Simulation summary

Within rev-vdW-DF2, PtTaSe₄ (P-3m1, trigonal) (P-3m1 order with 50% unlike pairs) is found to have an average volume per atom of 22.4 Å^3/atom. Ag3PrBi2 (P-3m1) was studied in DFT-PBEsol, where its average volume per atom equals 23.5 Å^3/atom. AuCl3 (P21/c) was studied in r2SCAN+D3(BJ), where its average volume per atom equals 25.9 Å^3/atom. As measured, it has a volume of 26.81 Å³/atom (diffraction). Within DFT-r2SCAN, Al₄CuRu₃ (P2/m, monoclinic) is found to have an average volume per atom of 13.4 Å^3/atom.